N12 run on Na4UO5 in I4/m, (001) surface, 4.6 Å film finished: theoretical smallest direct gap = 2.091 eV
WC run on orthorhombic MgP2 (magnesium phosphide) in No. 33 (remark: doubtful: it includes the strain energy of another functional's geometry) finished: energy of formation = -0.4 eV per atom
r²SCAN run on diamond cubic Si in Fd-3m, Fe substituting for Si, 1 in 32 finished: theoretical widest gap near the Fermi level = 0.657 eV, theoretical gap between filled and empty levels = 0.657 eV [experiment: undoped Si (diamond cubic, Fd-3m): band gap 1.12 eV (300 K, absorptance spectroscopy with Tauc analysis)]
r2SCAN-L run on WMoSe3Te in Pmm2, P substituting for Se (site 2 of 3), 1 in 12 finished: theoretical widest gap near the Fermi level = 0.437 eV, theoretical gap between filled and empty levels = 0.000 eV
GGA-PBEsol run on monoclinic intermetallic Y2AuZn5 in No. 11, neutral Zn-site vacancy (5-fold site), 32-atom cell finished: density of states within about 0.4 eV of the Fermi level = 0.559 states/eV per atom
GGA-PBEsol run on tetragonal intermetallic BaMn2Bi2(100) in No. 139, 9.1 Å film (remark: not the ground state) finished: mean distance to the nearest neighbour = 2.880 Å, distance between the film's outermost nuclei = 7.639 Å, shortest distance between two atoms = 2.663 Å
r2SCAN+rVV10 run on trigonal Ti4Mo4C3N5 in No. 156, W substitutional on Mo (site 2 of 4), 25% W finished: density of states within about 0.4 eV of the Fermi level = 0.486 states/eV per atom
MACE-MPA-0 (machine-learned potential) run on KZnP in P63/mmc, (11-20) surface, 6.1 Å film finished: surface energy = 0.5 J/m²
r²SCAN run on trigonal Al5Si (aluminum silicide) in No. 157 (remark: doubtful: the k-mesh, or the interpolation on it, may be too coarse) finished: lattice constant a = 4.882 Å, lattice constant c = 4.528 Å
HISS run on tetragonal K2MnI5 (potassium manganese iodide) in No. 107, (100) surface, 4.2 Å film finished: largest spin moment on one atom = 4.430 μB
MVS run on tetragonal intermetallic Mg5Ni(110) in No. 123, 6.6 Å film finished: work function = 3.7 eV
rev-vdW-DF2 run on tetragonal Hf2TiSi2 (hafnium titanium silicide) in No. 127, neutral Ti-site vacancy, 30-atom cell, from the pure elements (remark: doubtful: it includes the strain energy of another functional's geometry) finished: defect formation energy = 3.2 eV
GGA-PBEsol run on EuAg4In8 in C2/m, neutral In vacancy (site 2 of 4), 26-atom cell finished: density of states within about 0.4 eV of the Fermi level = 0.679 states/eV per atom, spin polarisation near the Fermi level = 48.83 %, net spin moment of the cell = 14.01 μB, largest spin moment on one atom = 6.878 μB
HSE run on TiTaO4 (titanium tantalum oxide), film, in (010) orientation,, about 11 Å thick (on the ordered crystal's own axes), with S for the outermost O finished: net moment = 0.2 μB per atom
HSE run on BaPtTeO6 in P312, (11-20) surface, 7.9 Å film (remark: doubtful: the cells may differ in a second way, such as a distortion that only some of them made, so their differences needn't come from the stated change) finished: ionization potential = 6.5 eV
HSE run on monoclinic InAl3GaSb5 (indium aluminum gallium antimonide) in No. 8 (remark: doubtful: it includes the strain energy of another functional's geometry) finished: energy of mixing from InAl4Sb5 and InGa4Sb5 in the Imm2 structure = 1.001 meV/atom
r²SCAN run on monoclinic Zr3TiMoC5 (zirconium titanium molybdenum carbide) in No. 8, neutral C-site vacancy (site 2 of 5), 30-atom cell finished: density of states within about 0.4 eV of the Fermi level = 0.311 states/eV per atom
mBEEF run on rhombohedral ZrTa3C4 (zirconium tantalum carbide) in No. 166, neutral Zr-site vacancy, 32-atom cell, from the pure elements (remark: doubtful: it includes the strain energy of another functional's geometry) finished: defect formation energy = 5.8 eV
GGA-PBEsol run on trigonal intermetallic CoPd4Ni3(11-20) in No. 156, 6.6 Å film finished: net moment = 0.7 μB per atom
GGA-PBEsol run on orthorhombic InGaAsSb in No. 24, Ge substitutional on As, 25% Ge finished: theoretical gap between filled and empty levels = 0.000 eV
PET-OMat-S (machine-learned potential) run on tetragonal yttrium chromate(V) in No. 141, (110) surface, 5.0 Å film finished: surface energy = 0.6 J/m²
r²SCAN run on trigonal intermetallic AuAg in No. 164, neutral interstitial He atom, 36-atom cell, Au-rich finished: defect formation energy = 3.0 eV
HISS run on orthorhombic Sr2GdO4 (strontium gadolinium oxide) in No. 55, (100) surface, 9.2 Å film finished: largest spin moment on one atom = 6.865 μB
GGA-PBEsol run on monoclinic In2GaAl3N6 (indium gallium aluminum nitride) in No. 6, neutral native N interstitial, 24-atom cell finished: theoretical gap between filled and empty levels = 0.000 eV